ordered Hf0.2Zr0.8N [R-3m, No. 166], biaxial ε_∥ = +2%, (0001) plane by DFT-PBE -> cell volume per atom 12.3 Å3/atom
PrFeGe4 [Pmma, No. 51] by DFT-PBE (remark: 4f levels left out) -> theoretical lowest unoccupied minus highest occupied band energy on the Brillouin-zone sampling grid (can exceed the band gap, 0 if smaller than 0.1 eV) 0.00 eV
cubic strontium titanate [Pm-3m, No. 221], 1.5 GPa by DFT-PBE -> electron effective mass 0.56 mₑ; vs measured: SrTiO3 (Pm-3m): electron mass 1.5 mₑ (a cyclotron mass, at a low temperature, by quantum oscillations, on electron-doped single crystals)
rock-salt LiBr [Fm-3m] by DFT-PBE -> cell volume per atom 20.9 Å3/atom; vs measured: volume 20.81 Å³/atom (diffraction)
ordered CdS0.75Te0.25 [Cm, No. 8] by DFT (LDA) -> ΔE_f -0.56 eV per atom
HfTaSSe3 [P3m1] by PBE+D3(BJ) -> near-Fermi-level density of states (DOS, window half-width ≈ 0.2 eV) 0.415 states/eV per atom, VRH shear modulus G 30.39 GPa, VRH Young's modulus 73.10 GPa, second-order elastic constant C11 125.2 GPa, second-order elastic constant C12 23.98 GPa, second-order elastic constant C13 12.12 GPa
Ge2BiGaTe5 [R3m], on the lattice of Ge2BiSbTe5 by rev-vdW-DF2 -> avg. NN distance r_NN 2.936 Å, average distance from the Ga site to its 6 nearest neighbors 2.981 Å
CSi3 [P3m1, No. 156], biaxial ε_∥ = -1.2%, (0001) plane by DFT-PBE -> near-Fermi-level density of states (DOS, window half-width ≈ 0.2 eV) 0.209 states/eV per atom, elastic strain energy 3.172 meV per atom, mean in-plane stress σ_∥ (positive = tensile) -2.277 GPa